First-principles data

crystal, space group, system, method, result, experimental value
TiB, Cmcm, -, r2SCAN, volume 10.6 Å^3/atom, TiB (Pnma): volume 10.67 Å³/atom (diffraction)
Au2Bi2Cs3Rb, #6, -, revM11, calculated bandgap 4.74 eV, -
Ga3InP2Sb2, #156, (0001)-plane biaxial strain: -1.5%, HSE06, E(ε) − E(0) 5.404 meV atom⁻¹; average in-plane stress (tensile positive) -2.285 GPa, -
ordered Ba0.5Sr0.25Ca0.25, #99, -, PET-MAD-S 1.6 (machine-learned potential), lowest ω_opt(Γ) (< 0 if imaginary) 56.46 1/cm, -
dry ice (CO2), -, at a pressure of 6 GPa, mBEEF, calculated bandgap 8.19 eV, -
Ba2O6SnTi, #225, at a pressure of 1.5 GPa, MS1, calculated min. direct gap 3.340 eV, -
C2Ge2Mn3Ta, #156, -, PBEsol, lowest ω_opt(Γ) (< 0 if imaginary) 83.07 1/cm, -
ClNaO2, #15, -, r2SCAN, static dielectric constant κ 4.5, -
AlCd2Zn3, #166, -, PET-MAD-S 1.6 (machine-learned potential), lowest ω_opt(Γ) (< 0 if imaginary) 45.64 1/cm, -
AgCNS, C2/c, +1.5% shear strain between [010] and [100], PBEsol, static dielectric constant κ 13.1, -
ordered Sn0.4Si0.1Ge0.5, #160, -, HSE06, calculated bandgap 0.00 eV, -
ZrTeS4, P2/m, +1.8% shear strain between [100] and [010], SOGGA11-X, calculated bandgap 2.99 eV, -
LuPPt, #187, -, r2SCAN, "average DOS within approximately ±0.2 eV of the Fermi level 0.328 states/eV per atom; average electron speed at the Fermi level 6.372 10⁵ m/s; direction-averaged ωp 4.629 eV; bare in-plane plasma frequency ωp,ab 4.537 eV; Drude ħω_p (c-axis component) 4.809 eV; direction-averaged resistivity scaling figure of merit (ρ0λ) 16.36 10⁻¹⁶ Ω m²", -
SrMoO4, R-3m, -, N12, formation energy -2.12 eV/atom, SrMoO4 (I41/a): formation enthalpy -1561.1 kJ/mol (298 K)
BrHHfTe, #160, -, rev-vdW-DF2, conduction-band effective mass 0.50 mₑ, -
S2Se2SnTi, #6, at a pressure of 6 GPa, r2SCAN+D3(BJ), lowest ω_opt(Γ) (< 0 if imaginary) 55.16 1/cm, -